DFT results

NaAgSc2O4 (P63/mmc)
functional: r²SCAN+rVV10
atomic volume: 12.5 Å3/atom

monoclinic Bi2SrO4 (C2/m)
functional: r²SCAN+U
atomic volume: 19.0 Å3/atom

γ-TCP
functional: r²SCAN
atomic volume: 11.4 Å3/atom
lab value: volume 11.42 Å³/atom (diffraction)

triclinic RbCsSiTe3 (P-1)
functional: GGA-PBEsol
atomic volume: 41.6 Å3/atom

trigonal GaNHF (P-3m1)
functional: HSE06+D3
atomic volume: 11.6 Å3/atom

orthorhombic LiRbO (Pnma)
functional: r²SCAN
atomic volume: 16.9 Å3/atom
lab value: volume 17.11 Å³/atom (diffraction)

triclinic Al4Cu4TeS7 (P1)
functional: SCAN
atomic volume: 19.2 Å3/atom

orthorhombic Na2CsBO3 (Pmmn)
functional: r²SCAN
atomic volume: 19.9 Å3/atom

orthorhombic TaSc3O7 (Cmcm)
functional: r²SCAN
atomic volume: 11.4 Å3/atom

trigonal PtNiGe3 (P-3m1)
functional: r²SCAN
atomic volume: 16.2 Å3/atom

monoclinic InPb5Cs6Br18 (P2_1)
functional: r²SCAN+rVV10
atomic volume: 38.7 Å3/atom

monoclinic La5BaSb6 (C2/m)
functional: r²SCAN
atomic volume: 36.6 Å3/atom

hexagonal HfLi2N2 (P6_3/mmc)
functional: r²SCAN
atomic volume: 9.9 Å3/atom

CrVO4-type indium vanadate
functional: r²SCAN+rVV10
atomic volume: 13.3 Å3/atom
lab value: volume 13.53 Å³/atom (diffraction)

orthorhombic YGe2 (Cmcm)
functional: r²SCAN
atomic volume: 21.5 Å3/atom

triclinic Ta3Bi4IO16 (P1)
functional: r²SCAN+rVV10
atomic volume: 13.9 Å3/atom

monoclinic Zr5ThC2N4 (P2_1/m)
functional: r²SCAN
atomic volume: 13.3 Å3/atom

orthorhombic-I hafnium dioxide
functional: HSE
atomic volume: 11.1 Å3/atom
lab value: volume 11.04 Å³/atom (diffraction)

1T-tantalum carbosulfide
functional: r²SCAN
atomic volume: 16.6 Å3/atom

monoclinic BiNa2SbSe4 (P2/m)
functional: r²SCAN
atomic volume: 26.4 Å3/atom

GeSi19C20 (P3m1)
functional: r²SCAN+rVV10
atomic volume: 10.4 Å3/atom

HgCd4TeSe4 (I-4)
functional: r²SCAN+rVV10
atomic volume: 29.7 Å3/atom

monoclinic cobalt sesquioxide (C2/m), spin polarization neglected
functional: r²SCAN+U+rVV10
atomic volume: 9.1 Å3/atom

trigonal Zr4Li7N7 (P3m1)
functional: r²SCAN
atomic volume: 11.2 Å3/atom

tetragonal Al8Ni7Sr (P4/mmm)
functional: r²SCAN
atomic volume: 14.1 Å3/atom

rhombohedral CdK6As2Se (R-3m)
functional: r²SCAN+rVV10
atomic volume: 37.4 Å3/atom

α-Bi2Rh
functional: r²SCAN+rVV10
atomic volume: 24.4 Å3/atom
lab value: volume 24.14 Å³/atom (diffraction)

cubic Al6Cd4Te13 (I-43m)
functional: HSE06+D3
atomic volume: 36.0 Å3/atom

tetragonal CoMg2LiAs2 (P-4m2)
functional: r²SCAN+rVV10
atomic volume: 18.5 Å3/atom

tetragonal magnesium thioaluminate (P4_122)
functional: r²SCAN+rVV10
atomic volume: 18.4 Å3/atom
lab value: MgAl2S4 (Pnma): volume 19.10 Å³/atom (diffraction)

Ba3B12Se2 (I4/mmm)
functional: r²SCAN
atomic volume: 14.6 Å3/atom

rhombohedral Nb6Zr13C18O2 (R-3m)
functional: r²SCAN
atomic volume: 12.4 Å3/atom